Simulation summary

[MACE-MPA-0 (machine-learned potential)] rhombohedral Y₂NO (R3̄m): bulk modulus = 144 GPa
[r²SCAN] tetragonal TaMo₄ (I4/mmm): a = 3.173 Å, unit cell dimension c = 15.96 Å, mass density = 11.68 g/cm³, mean NN distance = 2.730 Å
[r²SCAN] rhombohedral In₃Ga₂B₂P₇ (R3m): volume = 20.1 A^3/atom
[PET-MAD-S 1.6 (machine-learned potential)] TaNbCuAl3 (R3m), +2% uniaxial strain along [1-100], other dimensions held (remark: without LO-TO splitting): highest phonon wavenumber at q = 0 (without LO–TO splitting) = 522 1/cm
[PBEsol] K2NaSbS2Se2 (Fmm2): bulk modulus = 18 GPa
[r²SCAN] tetragonal ScGaAlN₃ (I4mm), at 2.5 GPa: calculated smallest direct gap = 1.230 eV
[HSE06] β-cristobalite-type GeO₂ (I4̄2d): calculated electronic band gap = 5.86 eV [experimental value: GeO2 (rutile, P42/mnm): band gap 4.68 eV (10 K, optical absorption)]
[PET-OMAD-S (machine-learned potential)] monoclinic YInGaAlN₄ (Pm): volume = 13.5 A^3/atom
[r2SCAN+SOC] trigonal Nb₂Os (P3̄m1): mean density of states in a window of roughly ±0.2 eV centred on EF = 0.392 states/eV per atom
[MS2] rock salt GaSb: calculated electronic band gap = 0.00 eV [experimental value: GaSb (zinc-blende, F-43m): band gap 0.68 eV (direct)]
[PBEsol] Pb2AlNbO6 (Fm-3m): formation energy = -2.26 eV per atom
[PBEsol] AuAg3 (I4/mmm), -1% biaxial strain in the (001) plane: calculated electronic band gap = 0.00 eV